DFT results

SnZnSe2 (P-6m2) by r2SCAN+rVV10+SOC → mean atomic volume 30.4 Å³ per atom
Cs2Tl2Br3Cl3 (Fmm2), +1.6% uniaxial strain along [010] by r2SCAN+D4 (remark: doubtful) → mh* (harmonic average over directions) 0.566 m0
h-BN (P63/mmc), +1% biaxial strain in the (0001) plane by LDA (remark: doubtful) → mh* (harmonic average over directions) 0.928 m0
ZrSnC2 (P-4m2) by WC → average electron effective mass 0.31 m0
MoReTe4 (P-6m2), under 3 GPa by PBE+D3(BJ) → mean atomic volume 22.4 Å³ per atom
Mn3Ni (Pm-3m) by PET-OMat-S (machine-learned potential) → mean atomic volume 11.3 Å³ per atom
Ba2ZrTiO6 (P4/mmm), under biaxial strain of +1.5% in the (001) plane by PET-OMat-S (machine-learned potential) → strain energy per atom 5.882 meV per atom, half-trace of the in-plane stress tensor (compression negative) 4.337 GPa
CdHg2ZnTe4 (Pmm2), -2.4% uniaxial deformation along [001] by r2SCAN → a 4.602 angstrom, cell length b 9.228 angstrom, cell parameter along the c axis 6.293 angstrom, density 6.769 g/cm3, mean nearest-neighbour (NN) spacing 2.741 angstrom, d_min(Hg–first shell) 2.827 angstrom
Mg2ZnSi2 (P2/c) by r2SCAN → enthalpy of formation 0.10 eV/atom
Li2AgBi (Cmcm) by MACE-MPA-0 (machine-learned potential) → lowest q = 0 optical phonon frequency ν_opt (minus sign if imaginary) 16.99 cm-1
MoFeB2 (I41md) by PBE → N(E) within ~0.2 eV of EF 0.455 states/eV per atom, spin polarisation near the Fermi level -26.52 %, largest local spin magnetic moment μ_spin 1.702 μB
Ba2OTe (R-3m) by PBE → theoretical electronic band gap 1.05 eV [measured: Ba2OTe (P4/nmm): optical gap = 3.0 eV (approximate value)]
In2SeS (P-6m2) by PBE0@PBE → theoretical electronic band gap 1.85 eV
YSc4GaN6 (Cm), in the YSc4InN6 lattice by HSE06 → theoretical electronic band gap 1.59 eV
ZrNbN2 (I41/amd) by WC → mean atomic volume 11.2 Å³ per atom
ZrTeS5 (Amm2) by PBEsol → mean atomic volume 29.2 Å³ per atom
Ti2CdPb (Pmmm), under biaxial strain of -0.75% in the (001) plane by PBEsol → mean atomic volume 18.8 Å³ per atom
VNbO4 (Imm2) by PBEsol (remark: doubtful: it includes the strain energy of another functional's geometry) → enthalpy of formation -2.44 eV/atom
Hf3NiSi4 (Pm), (010) biaxial strain, ε∥ = +2.25%, ε⊥ = 0 by PBEsol → mean nearest-neighbour (NN) spacing 2.495 angstrom, d_min(Hf–first shell) 2.660 angstrom, distance from Hf to its farthest first-shell neighbor 2.983 angstrom
LaNbO4 (P-4m2) by PBE → mean atomic volume 12.9 Å³ per atom [measured: LaNbO4 (C2/c): volume = 13.85 Å³/atom (diffraction)]
MgCdScGa3O8 (R3m) by SevenNet-l3i5 (machine-learned potential) → C44 47.66 GPa
zinc-blende CuCl by PBEsol → mean atomic volume 18.9 Å³ per atom [measured: volume = 19.90 Å³/atom (diffraction)]
Cu2InAlO4 (P-3m1) by r2SCAN → mean atomic volume 11.8 Å³ per atom
Al4P3As (Cm), -3.6% uniaxial deformation along [010] by r2SCAN → a 13.00 angstrom, cell length b 3.765 angstrom, cell parameter along the c axis 6.839 angstrom, density 2.773 g/cm3, mean nearest-neighbour (NN) spacing 2.360 angstrom, d_min(As–first shell) 2.406 angstrom